DFT results

rev-vdW-DF2 predicts that 1T-vanadium(IV) sulfide ((10-10) in-plane biaxial strain of -1%) has a mean atomic volume of 16.4 Å^3/atom.
PET-OMat-S (machine-learned potential) predicts that tetragonal NbTi2CrN4 [No. 119] has a mean atomic volume of 9.9 Å^3/atom.
r2SCAN meta-GGA gives tetragonal CoNb2 [No. 140] a mean atomic volume of 15.4 Å^3/atom.
r²SCAN+rVV10 predicts that B1 indium mononitride has a mean atomic volume of 12.6 Å^3/atom. Measurements on InN (P63mc) find a volume of 15.39 Å³/atom (diffraction).
MACE-MPA-0+D3(BJ) (machine-learned potential) predicts that fergusonite lutetium orthoniobate (uniaxial strain ε = +1% along [010]) has a mean atomic volume of 12.0 Å^3/atom.
DFT (PBEsol) predicts that Cs4K2SbP [P-6m2] has a mean atomic volume of 44.4 Å^3/atom.
PET-OMat-S (machine-learned potential) predicts that orthorhombic Al3CuPtNi [No. 25] has a mean atomic volume of 16.3 Å^3/atom.
HSE06 hybrid DFT gives SrLa2HfO6 [R-3] a mean atomic volume of 15.8 Å^3/atom.
rev-vdW-DF2 predicts that 1T-titanium disulphide has a mean atomic volume of 18.7 Å^3/atom. In experiments on it, the volume is 19.14 Å³/atom (diffraction).
r2SCAN meta-GGA predicts that orthorhombic Zn4Pd3CuBa2 [No. 21] (uniaxial strain ε = +1% along [100]) has a mean atomic volume of 20.9 Å^3/atom.
WC predicts that orthorhombic SnZnMg2Se4 [No. 25] has a mean atomic volume of 22.0 Å^3/atom.
LDA+U predicts that tetragonal Cu2ScLuO2Se2 [No. 99] has a mean atomic volume of 14.4 Å^3/atom.
HSEsol gives Ni3Sb [P63/mmc] a mean atomic volume of 12.1 Å^3/atom. In the lab, Ni3Sb (Pmmn) shows a volume of 13.02 Å³/atom (diffraction).
r2SCAN meta-GGA gives trigonal niobium hemicarbide (Nb2C) [No. 164] ((11-20) in-plane biaxial strain of +2%) a mean atomic volume of 14.5 Å^3/atom.
rev-vdW-DF2 gives monoclinic B2PN [No. 6] a mean atomic volume of 12.3 Å^3/atom.
r2SCAN meta-GGA gives tetragonal AlAuSe2 [No. 122] a mean atomic volume of 24.2 Å^3/atom.